Calculated properties

* Ce2Cu2Cd (C2/m): r2SCAN meta-GGA first-neighbor distance r(Cu–Cu) 2.54 Å, dNN(Cu–Cd) 2.94 Å, dNN(Ce–Cu) 3.00 Å
* BaF5Ga (P2_1, No. 4): r2SCAN meta-GGA V/N 14.1 Å3/atom; vs experiment: BaF5Ga (P212121): volume 14.02 Å³/atom (diffraction)
* F2NbRb5S4 (Amm2, No. 38): r2SCAN+rVV10 occupation n_4p per Rb atom 6.0, centroid of the occupied Rb 4p PDOS (E_VBM = 0) -9.79 eV, occupation n_4d per Nb atom 3.8, centroid of the occupied Nb 4d PDOS (E_VBM = 0) -2.11 eV, occupation n_3p per S atom 4.8, centroid of the occupied S 3p PDOS (E_VBM = 0) -1.18 eV
* Pd2Y3 (R-3, No. 148): r2SCAN meta-GGA (remark: metallic, and in good metals electrons carry most of the heat) Wiedemann–Franz electronic thermal conductivity at 300 K 3.1 W/m·K, Pugh's ratio B/G 7.72, longitudinal wave velocity 3.58 km s⁻¹, transverse sound velocity 1.19 km s⁻¹, Debye sound velocity vD 1.35 km s⁻¹, θ_Debye 139 K, amorphous limit of the lattice thermal conductivity 0.39 W/m·K
* AlMo6Ti2 (C2/m, No. 12): r2SCAN meta-GGA elastic tensor component C46 8.2 GPa
* C4CdFe3O12 (P1, No. 1): r2SCAN+U density-of-states mass of conduction electrons 0.95 m0, effective conduction band density of states (300 K) 2.3e+19 cm^-3, energy separation to the next conduction band of the same spin 0.63 eV, ΔE from CBM to opposite-spin CBM 0.00 eV, effective hole mass for density of states calculations 19 m0, valence-band effective DOS at 300 K 2.1e+21 cm^-3
* C26H32N2O13 (C2, No. 5): r2SCAN meta-GGA r2SCAN band gap without spin-orbit coupling 3.73 eV
* H6Li2PdPt (R-3, No. 148): r2SCAN meta-GGA V/N 8.6 Å3/atom
* CaMg2MnS4 (I4/mmm, No. 139): HSE06 hybrid DFT calculated smallest valence-to-conduction band separation at the same k-point 3.54 eV
* CoO10P2V2 (P2_1/c, No. 14): r2SCAN+U occupation n_2p per O atom 5.0, centroid of the occupied O 2p PDOS (E_VBM = 0) -4.21 eV
* O5TaV (Pnma, No. 62): r2SCAN meta-GGA shear modulus 47.6 GPa, modulus of elasticity 127 GPa, negative ratio of transverse to axial strain 0.33, density ρ 4.50 g cm⁻³, bulk modulus (K) 123 GPa, elastic anisotropy (universal index) 0.28
* CoF6LiRh (P4_2nm, No. 102): HSE06 hybrid DFT calculated smallest valence-to-conduction band separation at the same k-point 3.99 eV
* F5MgPu (C2/c, No. 15): r2SCAN+U occupation n_6d per Pu atom 0.9, centroid of the occupied Pu 6d PDOS (E_VBM = 0) -5.89 eV, occupation n_5f per Pu atom 5.2, centroid of the occupied Pu 5f PDOS (E_VBM = 0) -0.38 eV, occupation n_2p per F atom 5.6, centroid of the occupied F 2p PDOS (E_VBM = 0) -5.29 eV
* Ca2MgRh2Sn3 (Cm, No. 8): r2SCAN meta-GGA shear modulus 34.8 GPa, modulus of elasticity 89.5 GPa, negative ratio of transverse to axial strain 0.29, density ρ 6.25 g cm⁻³, bulk modulus (K) 68.7 GPa, elastic anisotropy (universal index) 0.61
* Bi2MgRh2 (Pmmn, No. 59): r2SCAN meta-GGA Js 0.040 T, degree of spin polarisation at the Fermi energy 4 %
* Ga12Nd2Ni (P4/nbm, No. 125): r2SCAN meta-GGA formation energy per atom -0.45 eV per atom
* Sr3Fe2IrO9 (C2/m): r2SCAN+U largest sphere-integrated spin magnetic moment 3.89 Bohr magnetons
* C16H14N4O4 (P-1, No. 2): r2SCAN+rVV10 electron m* at 25° relative to [01−1] 10 m0, electron effective mass at 17° from the c axis 30 m0
* Sr2Ag5Ga4 (Fmmm): r2SCAN meta-GGA mean Sr Bader volume 20.3 Å^3, mean Ag Bader volume 23.6 Å^3, mean Ga Bader volume 20.2 Å^3
* Cr2Ni9Zn (P4/mmm, No. 123): r2SCAN meta-GGA average Bader charge of Cr 0.86 e, average Bader charge of Ni -0.22 e, average Bader charge of Zn 0.31 e
* Sc4Pd3Cu (P4/mmm): r2SCAN meta-GGA electric field gradient Vzz at Cu 1.31 ×10²¹ V/m², EFG asymmetry (Cu) 0.00, Cu quadrupolar coupling magnitude 6.95 MHz, Cu NQR frequency ν_NQR (highest line) 3.47 MHz
* Pd15Sn4V (P4/mmm, No. 123): r2SCAN meta-GGA density of states at the Fermi level 0.21 per eV per atom
* Pd2PtSn8 (P-1, No. 2): r2SCAN meta-GGA mean Pd Bader volume 20.7 Å^3, mean Pt Bader volume 25.6 Å^3, mean Sn Bader volume 25.7 Å^3
* Ir2NbTa5 (P-4m2, No. 115): r2SCAN meta-GGA mean Ta Bader volume 15.0 Å^3, mean Nb Bader volume 14.3 Å^3, mean Ir Bader volume 23.3 Å^3
* Ba3InZn10 (Immm, No. 71): r2SCAN meta-GGA average Bader charge of Ba 1.15 e, average Bader charge of Zn -0.31 e, average Bader charge of In -0.37 e
* Nb4GaGe (P4/mcc): r2SCAN meta-GGA absorptive part of the interband relative permittivity at 3 eV 16, absorptive part of the interband relative permittivity at 5 eV 11
* Ti4CuSnC2 (P-6m2): r2SCAN meta-GGA absorptive part of the interband relative permittivity at 3 eV 16, absorptive part of the interband relative permittivity at 5 eV 11
* Cs3OsN3 (P63/m): r2SCAN+rVV10 me* 4.30 m0
* Cu3F2S2 (P2_1/c, No. 14): r2SCAN meta-GGA total magnetic moment per atom 0.00 Bohr magnetons per atom
* YNi5Sn2 (Immm): r2SCAN meta-GGA formation energy per atom -0.21 eV per atom
* B6TaY2 (P6/mmm, No. 191): r2SCAN meta-GGA absorptive part of the interband relative permittivity at 0.5 eV 5.3, absorptive part of the interband relative permittivity at 0.75 eV 6.5, absorptive part of the interband relative permittivity at 1 eV 10, absorptive part of the interband relative permittivity at 1.25 eV 12, absorptive part of the interband relative permittivity at 1.5 eV 16, absorptive part of the interband relative permittivity at 2 eV 18
* Cr2Li3PuSe6 (C2/m, No. 12): r2SCAN meta-GGA formation energy per atom -1.30 eV per atom